Calculated properties

Crystal; Symmetry; Case; experimental value; Method; Result
hexagonal tungsten mononitride (WN); P63/mmc; antimony-on-tungsten substitution (Sb(W)) (site 2 of 2), 1 in 16; -; PBEsol; density of electronic states g(E) within roughly 0.4 eV on either side of the Fermi level 0.354 states/eV per atom
orthorhombic Ag2CuSn; Pmn21; (100) surface plane, 6.9 Å film; -; PBEsol; work function Φ 4.6 eV
WTe2; -; I substituting for Te in a sheet, under +2% of biaxial strain in its plane, 4.17% I; -; PBEsol; "thickness excluding van der Waals radii 3.573 Å; average bond length at the dopant site (3 nearest neighbors) 2.746 Å; relative variation of the area per atom 0.000 %"
LiOH; P4/nmm; sheet, 2 layers; -; PBE+D3(BJ); CBM depth below vacuum 1.1 eV
rhombohedral STeW; R3m; two-dimensional (2D) nanosheet, 2 layers; -; r2SCAN+D3(BJ); cleavage energy 0.6 J/m^2
trigonal AlAs3Ga2; P3m1; (11-20) surface plane, 8.1 Å film; -; r2SCAN; ionisation energy 5.4 eV
MnVO4; Cmmm; (100) surface, 9.4 Å film; -; PBEsol; magnetic moment 0.6 μ_B/atom
cubic ordered Sn0.75Si0.25C; P-43m; neutral interstitial hydrogen (H(i)), 32-atom cell; -; PBEsol; largest atomic shift in the host crystal 0.164 Å
MgGeAs2; Pna21; (010) surface, 12.6 Å film; -; PBEsol; specific surface energy 0.5 J/m^2
rock-salt barium monoselenide; Fm-3m; (001) surface plane, 13.1 Å film; BaSe (cubic, Fm-3m): electron affinity 0.95 eV (298 K); HSE06+D3(BJ); CBM depth below vacuum 2.1 eV
cubic AuPbY; F-43m; -; volume 25.39 Å³/atom (diffraction); PET-MAD-S 1.6 (machine-learned potential); cell volume per atom 26 Å3/atom
rhombohedral ordered In0.5Al0.5P0.5As0.5; R3m; zinc-on-indium substitution (Zn(In)), 1 in 7; -; SevenNet-l3i5 (machine-learned potential); substitution energy 0.0 eV